Simulation summary

Crystal & Symmetry & Case & Theory & Remark & Result & experiment \\
\hline
AgRbBr3 & I4/m & neutral Vac(Ag) (site 2 of 2), 30-atom host supercell & HSE06 hybrid DFT & - & density of states N(E) averaged over approximately EF ± 0.4 eV 0.230 states/eV per atom & - \\
Ti2NbAl9 & Immm & neutral N interstitial, 36-atom cell & mBEEF & - & density of states N(E) averaged over approximately EF ± 0.4 eV 0.303 states/eV per atom & - \\
Al3Cu3Ni2 & P-62m & neutral Vac(Cu), 24-atom host supercell & DFT-LDA & - & density of states N(E) averaged over approximately EF ± 0.4 eV 0.333 states/eV per atom & - \\
Ag2F5 & C2/c & - & rev-vdW-DF2 & - & density of states N(E) averaged over approximately EF ± 0.4 eV 0.410 states/eV per atom & - \\
CuNi14Co & Amm2 & neutral Vac(Ni) (site 2 of 7), 48-atom host supercell & r2SCAN meta-GGA & - & density of states N(E) averaged over approximately EF ± 0.4 eV 1.149 states/eV per atom; spin polarization P close to the Fermi level -73.74 %; net spin magnetic moment per cell 34.65 μ_B; largest single-site spin moment (m_max) 2.052 μ_B & - \\
Nb2W5C2N5 & P-6m2 & Zr substituting for W (site 1 of 3), 20% Zr & r2SCAN meta-GGA & - & density of states N(E) averaged over approximately EF ± 0.4 eV 0.277 states/eV per atom & - \\
monoclinic WP2 & - & Bi(P) (6-fold site), 1/24 substitution & DFT (PBEsol) & - & density of states N(E) averaged over approximately EF ± 0.4 eV 0.333 states/eV per atom & - \\
NbSi4C5 & P3m1 & neutral Li(i), 70-atom host supercell & HSE06 hybrid DFT & - & density of states N(E) averaged over approximately EF ± 0.4 eV 0.130 states/eV per atom & - \\
Ni3PdAu3In2 & Cm & - & HSE06 hybrid DFT & - & density of states N(E) averaged over approximately EF ± 0.4 eV 0.336 states/eV per atom; E_mix (ref. Pd4Au3In2 and Ni4Au3In2, both C2/m) 19.59 meV/atom & - \\
Mo2W3Ta3 & Amm2 & - & r2SCAN meta-GGA & - & density of states N(E) averaged over approximately EF ± 0.4 eV 0.573 states/eV per atom & - \\
Ni5Pd2Fe & Pbam & - & HISS & doubtful: the cells may be in different spin or electronic states, so their differences needn't come from the stated change & density of states N(E) averaged over approximately EF ± 0.4 eV 0.249 states/eV per atom; spin polarization P close to the Fermi level -27.01 %; largest single-site spin moment (m_max) 3.413 μ_B & - \\
In3La9N2 & P-3m1 & - & r2SCAN+D4 & - & density of states N(E) averaged over approximately EF ± 0.4 eV 0.805 states/eV per atom & - \\
PbZnS2 & P4/mmm & - & WC & - & density of states N(E) averaged over approximately EF ± 0.4 eV 0.209 states/eV per atom & - \\
Mn2YSi2 & I4/mmm & - & SCAN+rVV10 & - & density of states N(E) averaged over approximately EF ± 0.4 eV 0.489 states/eV per atom; spin polarization P close to the Fermi level -31.00 %; largest single-site spin moment (m_max) 2.290 μ_B & ordered moment = 2.4 μB (for Mn, 80 K, neutron powder diffraction) \\
Al5CuIr4 & P4/mmm & - & r2SCAN meta-GGA & - & density of states N(E) averaged over approximately EF ± 0.4 eV 0.221 states/eV per atom & - \\
NiPdGe & P4/nmm & - & optB88-vdW & - & density of states N(E) averaged over approximately EF ± 0.4 eV 0.233 states/eV per atom & - \\
Al2Cu4HfCa & P-6m2 & Mo(Hf), 1/4 substitution & r2SCAN meta-GGA & - & density of states N(E) averaged over approximately EF ± 0.4 eV 0.394 states/eV per atom & - \\
RhPtNi2Ge2 & P4mm & - & DFT (PBEsol) & - & density of states N(E) averaged over approximately EF ± 0.4 eV 0.493 states/eV per atom; VRH shear modulus G 59.39 GPa; Young's modulus E in the Hill approximation 163.2 GPa; elastic stiffness c11 258.6 GPa; elastic stiffness c12 195.4 GPa; elastic stiffness c13 172.8 GPa & - \\
In2AgAu6Sb & Cm & - & r2SCAN meta-GGA & - & density of states N(E) averaged over approximately EF ± 0.4 eV 0.282 states/eV per atom & - \\
CuIr5MoW5 & Pm & Ta(W) (site 5 of 5), 1/10 substitution & HISS & - & density of states N(E) averaged over approximately EF ± 0.4 eV 0.430 states/eV per atom & - \\
In5Ag2 & I4/mmm & Ge(In) (site 2 of 3), 1/25 substitution & DFT (PBEsol) & - & density of states N(E) averaged over approximately EF ± 0.4 eV 0.385 states/eV per atom & - \\
PdZr2Sb3 & P-4m2 & neutral Vac(Pd), 24-atom host supercell & r2SCAN meta-GGA & - & density of states N(E) averaged over approximately EF ± 0.4 eV 0.472 states/eV per atom & - \\
SrMg2Ag2Sn2 & R-3m & neutral Sn interstitial, 28-atom cell & DFT (PBEsol) & - & density of states N(E) averaged over approximately EF ± 0.4 eV 0.274 states/eV per atom & - \\
Zn7Pt4Ca3 & P-1 & Cd(Ca) (18-fold site), 1/6 substitution & DFT (PBEsol) & - & density of states N(E) averaged over approximately EF ± 0.4 eV 0.382 states/eV per atom & - \\